Calculated properties

PET-OMat-S (machine-learned potential) gives In2B2AlP5 (R3m) a formation energy of 0.00 eV per atom. DFT (LDA) predicts that BN (Fmm2) (P = 3 GPa) has a lowest zone-center optical phonon frequency (negative if imaginary) of 737.0 cm-1. DFT (PBE) gives HfZrO₄ (P4/mmm) a directional harmonic mean hole mass ⟨1/mh*⟩⁻¹ of 0.715 m0. DFT (PBE) gives In₂CN (P4/mmm) (using the Zr₂CN cell parameters) a density of states N(E) averaged over approximately EF ± 0.2 eV of 0.426 states/eV per atom and an average Fermi velocity of 5.391 10⁵ m/s. optB88-vdW gives Nb (Im-3m) (-1% biaxial strain in the (001) plane) a density of states N(E) averaged over approximately EF ± 0.2 eV of 1.558 states/eV per atom, an average Fermi velocity of 5.487 10⁵ m/s, an elastic strain energy of 2.205 meV/atom and a mean in-plane stress σ∥ (positive = tensile) of -2.196 GPa. DFT (PBE) predicts that Pt₃CoHf₂Si₄ (P-4m2) (under biaxial strain of +1.5% in the (001) plane) has a density of states N(E) averaged over approximately EF ± 0.2 eV of 0.560 states/eV per atom, a spin polarisation of the electronic states near the Fermi level of -2.14 %, a maximum spin magnetic moment on a single atom of 0.815 μB, an elastic strain energy of 3.011 meV/atom and a mean in-plane stress σ∥ (positive = tensile) of 2.204 GPa. DFT (LDA) predicts that NbBiC₂ (P6₃mc) has an electron effective mass of 0.45 m0. PET-OMat-S (machine-learned potential) predicts that CuScSTe (Pmm2) (under uniaxial strain of -2% in the [001] direction) has a lowest zone-center optical phonon frequency (negative if imaginary) of 82.62 cm-1. DFT (PBE) gives Si₂GeO₆ (C2) a lattice constant a of 8.807 Å, a b-axis length of 5.005 Å, a c lattice constant of 5.576 Å, a D_calc of 3.038 g cm⁻³, an average nearest-neighbor distance of 1.645 Å and a lattice parameter β (conventional cell) of 90.69 deg. When Si0.5Ge0.5 (diamond-type random alloy, Fd-3m) is measured, the highest zone-centre phonon is 490 cm⁻¹ (film, 300 K, Raman scattering). DFT (PBEsol) gives SiGe (P6₃mc) (-4.5% (11-20) biaxial strain, out-of-plane dimension fixed) (remark: without LO-TO splitting) a highest Γ-point phonon frequency of 528 cm-1. DFT (PBEsol) predicts that Al₁₂Mo (Im-3) (under uniaxial strain of -1% in the [111] direction) has a density of states N(E) averaged over approximately EF ± 0.4 eV of 0.318 states/eV per atom, an elastic strain energy of 0.674 meV/atom and a stress along the uniaxial loading direction (positive for tension) of -1.325 GPa. DFT (PBE) gives NiHfGe (F-43m) an atomic volume of 16.9 Å3/atom.